DFT results

1. brannerite-type ZnV2O6: DSH calculated energy band gap 4.40 eV [observed: band gap 2.09 eV (powder, diffuse reflectance)]
2. Sn4S3Se (space group #25): rev-vdW-DF2 calculated energy band gap 0.32 eV [observed: SnS0.75Se0.25 (alloy, orthorhombic, Pnma): smallest direct gap 1.2 eV (film, UV-Vis transmission)]
3. Ga2NSb (space group #156): PBEsol calculated energy band gap 0.00 eV
4. Ru2NiSn3 (space group #65): PBEsol calculated energy band gap 0.00 eV
5. SrAsH (space group #160), biaxially strained by +1.5% in the (0001) plane, cell otherwise fixed: r2SCAN calculated energy band gap 1.07 eV
6. FeGe2 (space group #140), +3% uniaxial strain parallel to [100]: PBEsol+DMFT calculated energy band gap 0.00 eV [observed: unstrained FeGe2 (I4/mcm): band gap 0 eV (metallic, no gap)]
7. L10 NiMn (space group P4/mmm), on the lattice of RuMn: WC calculated energy band gap 0.00 eV [observed: unstrained NiMn (L1_0, P4/mmm): band gap 0 eV (a metal, no gap)]
8. Pt3AgCu4 (space group #25), -3% strain along [010], no Poisson relaxation: HSE06 calculated energy band gap 0.00 eV
9. BaCrS2 (space group P4/nmm), +3% biaxial strain in the (001) plane: PBEsol+DMFT calculated energy band gap 0.00 eV
10. SrRhO6Cl (space group P312): HSE06 (remark: doubtful: two programs disagree under PBEsol) calculated energy band gap 3.39 eV
11. WPt7 (space group Fm-3m): HSE12s calculated energy band gap 0.00 eV
12. Cd3HgS4 (space group #38): MS2 calculated energy band gap 0.88 eV
13. Fe3Co4Mn3 (space group #156), lattice parameters set to Fe3Co4Pd3 values: HSEsol calculated energy band gap 0.00 eV
14. C22H12S2 (space group #4), external pressure of 2 GPa: HSE06+D3(BJ) calculated energy band gap 1.92 eV
15. Ga2Te2S3 (space group #12): PBEsol+D3 (remark: doubtful: it relaxed to a cell whose proportions differ from the given one's by over 8%) calculated energy band gap 0.41 eV
16. C4H16Cl6N2Pt (space group #71), external pressure of 8 GPa: rVV10 calculated energy band gap 1.40 eV